- In2AlPAs2 (Cm): M06-SX theoretical band gap 1.64 eV
- GaSb-I: N12-SX theoretical band gap 0.80 eV; vs observed: band gap = 0.7 eV (cubic, 300 K)
- Pd₂YMg₂ (I4/mmm, tetragonal): r2SCAN meta-GGA (remark: without LO-TO splitting) highest zone-center phonon 341 cm⁻¹
- ZnCu₃ (P4/mmm, tetragonal): r2SCAN meta-GGA lattice constant a 2.611 Å, lattice constant c 7.010 Å, density 8.899 g/cm³, mean distance to the nearest neighbour 2.532 Å
- Zn₅S₃SeTe (Imm2, orthorhombic): GGA-PBEsol (remark: doubtful) mean electronic relative permittivity 7.055, long-wavelength refractive index (mean over directions) 2.656
- Al₂Cd₂S₂Se₃ (P-3m1, trigonal): PET-MAD-S 1.6+D3(BJ) (machine-learned potential) bulk modulus 44 GPa
- Al₂PtMo (P4/mmm, tetragonal): AM05+SOC density of states within about 0.2 eV of the Fermi level 0.675 states/eV per atom, mean Fermi velocity 3.476 10⁵ m/s
- In₅N₂PAs₂ (R3m, rhombohedral), (0001) in-plane biaxial strain of +2.4%: r²SCAN+SOC density of states within about 0.2 eV of the Fermi level 0.072 states/eV per atom
- GaInAu₂O₄ (P-6m2, hexagonal): GGA-PBEsol (remark: without LO-TO splitting) highest zone-center phonon 668 cm⁻¹
- BaNaTeF (P4/nmm, tetragonal): optB88-vdW volume 27.7 Å³ per atom
- AlCo₃W₂ (Cmmm, orthorhombic), -3.6% (001) biaxial strain, out-of-plane dimension fixed: HSE06 hybrid DFT lowest optical phonon at the zone centre (negative if imaginary) 49.42 cm⁻¹
- BiPO₄ (Cmcm, orthorhombic): HSE06 hybrid DFT volume 13.6 Å³ per atom; vs observed: BiPO4 (P21/m): volume = 13.44 Å³/atom (diffraction)